Calculated properties

With HSE06 hybrid DFT, we obtain for Ga2As2Se3Te3 in P2/m (+1% uniaxial strain along [010], other dimensions held) a calculated band gap of 0.00 eV.

Calculations on In₃O₂Sr₇ in #65 (-2% uniaxial strain along [100]) with DFT (PBEsol) yield a calculated band gap of 0.00 eV.

Calculations on NiHg3 in Pm-3m with DFT (PBEsol) yield an elastic constant C44 of 15.59 GPa, a Poisson's ratio (Hill average) of 0.433, a longitudinal speed of sound in a polycrystal of 2.799 km/s, a transverse speed of sound in a polycrystal of 0.962 km/s and an elastic Debye temperature of 123.8 K.

Calculations on AuIn₄Ni₇ in #187 with SCAN (remark: doubtful: the cell isn't fully relaxed) yield a volume of 14.2 Å³/atom.

Calculations on SSe₂TeW₂ in #156 (-0.8% biaxial strain in the (0001) plane) with HSE06+D3 yield a volume of 20.4 Å³/atom.

Calculations on IrTi₂ in #227 with r2SCAN meta-GGA yield a lattice constant a of 11.64 Å, a density of 9.700 g/cm³, a mean distance to the nearest neighbour of 2.585 Å, a shortest distance from Ir to its first shell of neighbours of 2.581 Å and a longest distance from Ir to its first shell of neighbours of 2.606 Å.

Calculations on C₄H₁₂F₂CuN₂₀ in #104 with SevenNet-l3i5+D3(BJ) (machine-learned potential) yield a lowest optical phonon at the zone centre (negative if imaginary) of -31.23 cm⁻¹.

With DFT (PBEsol), we obtain for LuAuSi in P-6m2 a density of states within about 0.2 eV of the Fermi level of 0.227 states/eV per atom.

Calculations on Ni₂Sn₃ in #164 with PET-OMat-S (machine-learned potential) yield a lowest optical phonon at the zone centre (negative if imaginary) of 64.32 cm⁻¹.

Calculations on NaNbO₃ in #99 with rSCAN yield a volume of 12.8 Å³/atom. When NaNbO3 (Pbcm) is measured, the volume is 11.89 Å³/atom (diffraction).

Calculations on Al₂CoHf₂Ir₂Ni in #115 (+1% uniaxial strain along [100]) with PBEsol+DMFT yield a largest lasting moment of a d shell in the paramagnet of 0.734 μB, a largest instantaneous moment of a d shell of 1.528 μB and a mass enhancement of the quasiparticles of 1.840.

Calculations on Hf3ZrBi2As2 in P3m1 with DFT (PBEsol) yield a bulk modulus of 113 GPa.